DFT results

GGA-PBEsol gives Ca<sub>2</sub>K<sub>3</sub>SbO<sub>6</sub> (Fddd) (-1.2% uniaxial deformation along [010]) a cell volume per atom of 14.7 Å^3/atom. GGA-PBE gives AlN a bulk modulus K of 193 GPa. In the lab, it shows a bulk modulus of 211 GPa. r²SCAN gives α-WB (-0.8% (001) biaxial strain) a unit cell dimension a of 3.108 Å, a cell parameter along the c axis of 17.02 Å, a ρ<sub>calc</sub> of 15.73 g/cm3, an average nearest-neighbor distance ⟨d<sub>NN</sub>⟩ of 2.091 Å, a min. W–1NN distance of 2.305 Å and a first-shell W bond distance (max.) of 2.506 Å. Experiment gives unstrained WB (Bg, I41/amd) a = 3.12, c = 16.93 Å. Experiment gives unstrained WB (tetragonal, I41/amd) a density of 15730 kg/m³, or 15.73 g/cm³. MACE-MPA-0 (machine-learned potential) gives Al<sub>2</sub>YbLaO<sub>6</sub> (P-3m1) an E<sub>form</sub> of -3.01 eV/atom.